Computed values

Compound & Symmetry & Case & Method & Remark & Result & experiment \\
\hline
tetragonal K2CuAuI6 & I4/mmm, No. 139 & - & HSE06 hybrid DFT & - & density 4.473 g cm⁻³; mean nearest-neighbour distance 2.895 angstrom; lattice parameter a 8.233 angstrom; lattice parameter c 12.05 angstrom; avg. NN distance at the K site (12 neighbors) 4.183 angstrom & - \\
NpSeO5 & - & sheet & PBEsol+U+D3(BJ) & - & magnetic moment per atom 0.1 μB/atom & - \\
GeSiO4 & P-421m & +0.8% biaxial strain in the (100) plane & MACE-MPA-0 (machine-learned potential) & - & energy difference ΔE with respect to the unstrained lattice 1.695 meV atom⁻¹; mean in-plane stress σ_∥ (positive = tensile) 3.814 GPa & - \\
NaZn4As3 & P4/mmm & - & HSE06 hybrid DFT & - & V/N 21 Å³/atom & NaZn4As3 (R-3m): volume = 20.61 Å³/atom (200 K, diffraction) \\
triclinic C18H24N2O4 & P-1, No. 2 & at p = 1 GPa & r²SCAN+D3(BJ) & doubtful & harmonic mean of the directional hole effective masses 1.438 m_0 & - \\
LaCoAl6 & P4/mmm & - & HSE06 hybrid DFT & - & compression modulus 91 GPa & - \\
GeBi2Sb2Te7 & P-3m1 & -2.25% uniaxial strain along [11-20] & HSE06@PBE & - & calculated band gap 0.4 eV & - \\
Ta2CrGe3C6 & P3m1 & - & PBEsol+SOC & - & calculated band gap 0.0 eV & - \\
In3Al2P4As & Imm2 & - & r²SCAN+D3(BJ) & doubtful: it includes the strain energy of another functional's geometry & enthalpy of formation -0.5 eV per atom & - \\
tetragonal WMn2Ge & P4/mmm, No. 123 & (001) plane strained biaxially by +2.25% & r2SCAN meta-GGA & - & (001) out-of-plane strain -1.572 % & - \\
orthorhombic ZrV2N & Cmmm, No. 65 & at p = 15 GPa & r2SCAN meta-GGA & - & electronic DOS in a window of about ±0.2 eV centered on the Fermi energy 0.824 states/eV per atom; mean Fermi velocity ⟨v_F⟩ 2.381 10⁵ m/s & - \\
tetragonal Fe2Pd9Bi & I4/mmm, No. 139 & - & DFT (PBEsol) & not the ground state & lattice parameter a 5.540 angstrom; lattice parameter c 23.40 angstrom; density 11.83 g cm⁻³; mean nearest-neighbour distance 2.722 angstrom; shortest Bi–neighbor distance in the first coordination shell 2.770 angstrom; longest Bi–X distance (X = first-shell neighbor) 2.820 angstrom & - \\